[r²SCAN] TaRh6Pt5 (Cmmm), Au substituting for Pt (site 2 of 3), 1 in 15: lattice constant a = 3.892 Å, lattice constant b = 11.66 Å, lattice constant c = 7.756 Å, mean distance from the doped site to its 12 nearest neighbours = 2.761 Å, change in volume per atom = 0.349 %
[r²SCAN] CoNi₅ (Amm2), substitutional Pd on the Ni site (Pd_Ni) (site 5 of 5), 1 in 30: lattice constant a = 4.049 Å, lattice constant b = 2.458 Å, lattice constant c = 12.88 Å, mean distance from the doped site to its 12 nearest neighbours = 2.520 Å, change in volume per atom = 1.358 %
[r2SCAN+D3(BJ)] Nb₅Se₂ (I4/mmm), substitutional Ta on the Nb site (Ta_Nb) (8-fold site), 1 in 25: lattice constant a = 3.349 Å, lattice constant c = 23.28 Å, mean distance from the doped site to its 8 nearest neighbours = 2.868 Å, change in volume per atom = -0.006 %
[r²SCAN] CaZrIr₄Si₄ (P4/mmm), substitutional Ru on the Ir site (Ru_Ir), 1 in 12: lattice constant a = 4.033 Å, lattice constant c = 9.859 Å, mean distance from the doped site to its 4 nearest neighbours = 2.350 Å, change in volume per atom = 0.070 %
[r²SCAN] SrLaAgSeTe2 (Cmcm), Sb substituting for Se, 1 in 6: lattice constant a = 4.513 Å, lattice constant b = 14.80 Å, lattice constant c = 11.28 Å, mean distance from the doped site to its 6 nearest neighbours = 3.059 Å, change in volume per atom = 1.098 %
[r²SCAN] ordered Hg₀.₅Zn₀.₅Se₀.₅Te₀.₅ (R3m), substitutional Tl on the Hg site (Tl_Hg) (next to 3 Se and 1 Te), 1 in 8: lattice constant a = 4.365 Å, lattice constant c = 42.77 Å, mean distance from the doped site to its 4 nearest neighbours = 2.850 Å, change in volume per atom = 1.423 %
[r²SCAN] Nb₆Cu₇ (R-3m): lattice constant a = 4.939 Å, lattice constant c = 26.59 Å, density = 8.890 g/cm³, mean distance to the nearest neighbour = 2.546 Å, shortest distance between two atoms = 2.448 Å
[r²SCAN] Ag2Al (P-62m): lattice constant a = 7.726 Å, lattice constant c = 2.864 Å, density = 8.168 g/cm³, mean distance to the nearest neighbour = 2.757 Å, mean distance from Al to its 11 nearest neighbours = 2.800 Å; vs lab value: Ag2Al (Mg type (hP2), P63/mmc): density = 8.12 g/cm³
[r²SCAN] NaBS₂ (R-3c): lattice constant a = 15.10 Å, lattice constant c = 7.470 Å; vs lab value: a = 15.118, c = 7.512 Å (diffraction)
[HSE06] PbSnSSe (R3m): lattice constant a = 4.231 Å, lattice constant c = 41.95 Å, density = 6.695 g/cm³, mean distance to the nearest neighbour = 2.911 Å, shortest distance between two atoms = 2.843 Å
[r²SCAN] MnFeSi₂ (P4/mmm), substitutional Zn on the Fe site (Zn_Fe), 1 in 8: lattice constant a = 3.894 Å, lattice constant c = 2.777 Å, mean distance from the doped site to its 8 nearest neighbours = 2.519 Å, change in volume per atom = 1.909 %
[r²SCAN] Hf2MoRu (P4/mmm), Ni substituting for Ru, 1 in 8: lattice constant a = 3.250 Å, lattice constant c = 6.601 Å, mean distance from the doped site to its 8 nearest neighbours = 2.810 Å, change in volume per atom = -0.304 %
[r²SCAN] MoRu₃Si₂ (P4/mmm): lattice constant a = 2.869 Å, lattice constant c = 9.515 Å
[r²SCAN] Ba₂IrO₄ (I4/mmm): lattice constant a = 4.010 Å, lattice constant c = 13.36 Å; vs lab value: a = 4.03, c = 13.333 Å (K2NiF4-type layered perovskite, tetragonal)
[r²SCAN] PdAgO3 (Cmmm): lattice constant a = 7.267 Å, lattice constant b = 10.45 Å, lattice constant c = 3.099 Å
[GGA-PBEsol] ThSe, (110) thin film, about 10 Å thick: lattice constant a = 3.605 Å, lattice constant b = 5.099 Å, mean distance to the nearest neighbour = 3.072 Å, height between the outermost atoms = 7.629 Å
[r²SCAN] Ca₆Ge₂O (P2₁/c), substitutional S on the O site (S_O), 1 in 4: lattice constant a = 6.815 Å, lattice constant b = 7.204 Å, lattice constant c = 11.86 Å, mean distance from the doped site to its 6 nearest neighbours = 2.694 Å, change in volume per atom = 5.781 %
[r²SCAN] Zn2Hg2SSe3 (Cm): lattice constant a = 7.148 Å, lattice constant b = 4.129 Å, lattice constant c = 13.83 Å, density = 6.616 g/cm³, mean distance to the nearest neighbour = 2.483 Å, mean distance from S to its 4 nearest neighbours = 2.497 Å
[r²SCAN] stannite Cu₂HgGeS₄ (I-42m), substitutional Pt on the Ge site (Pt_Ge), 1 in 4: lattice constant a = 5.453 Å, lattice constant c = 10.70 Å, mean distance from the doped site to its 4 nearest neighbours = 2.308 Å, change in volume per atom = -0.047 %
[r²SCAN] ordered CuGa₀.₇₅Al₀.₂₅O₂ (P-3m1), substitutional N on the O site (N_O) (site 1 of 4), 3.12% N: lattice constant a = 2.940 Å, lattice constant c = 22.78 Å, mean distance from the doped site to its 4 nearest neighbours = 1.902 Å, change in volume per atom = 0.197 %
[r2SCAN+D3(BJ)] VS₂N₃Cl₂ (P-1), substitutional P on the N site (P_N) (next to 1 S and 1 V), 16.7% P: lattice constant a = 5.648 Å, lattice constant b = 7.842 Å, lattice constant c = 7.336 Å, mean distance from the doped site to its 2 nearest neighbours = 2.142 Å, change in volume per atom = 7.360 %
[r²SCAN] tetragonal Pt₃Al (P4/mbm), substitutional Ga on the Pt site (Ga_Pt) (site 2 of 3), 1 in 24: lattice constant a = 5.459 Å, lattice constant c = 7.910 Å, mean distance from the doped site to its 13 nearest neighbours = 2.802 Å, change in volume per atom = -0.100 %
[r²SCAN] HfAuIn (I4/mmm): lattice constant a = 3.404 Å, lattice constant c = 22.55 Å, density = 12.46 g/cm³, mean distance to the nearest neighbour = 2.850 Å, shortest distance between two atoms = 2.804 Å
[HSE06] AgZn₂AlSe₄ (I-42m): lattice constant a = 5.839 Å, lattice constant c = 11.24 Å, density = 5.037 g/cm³, mean distance to the nearest neighbour = 2.449 Å, shortest distance between two atoms = 2.397 Å